[r²SCAN] CdCN2 [R-3m]: cell volume per atom = 13.3 Å³ per atom [experiment: volume 13.10 Å³/atom (diffraction)]
[r²SCAN] alpha-AgGaO2 [R-3m]: effective mass of electrons = 0.35 mₑ
[MACE-MPA-0 (machine-learned potential)] Ni3Li [Pm-3m]: Hill shear modulus = 51.89 GPa, isotropic Young's modulus in the Voigt–Reuss–Hill (VRH) scheme = 137.5 GPa, elastic stiffness coefficient c11 = 160.6 GPa, elastic stiffness coefficient c12 = 115.7 GPa, elastic stiffness coefficient c44 = 89.92 GPa, maximum zone-centre vibrational frequency of the computational cell = 469.3 cm⁻¹
[rVV10] ordered Ta0.5Nb0.5S2 [R3m], 1/1 superlattice: cell volume per atom = 19.8 Å³ per atom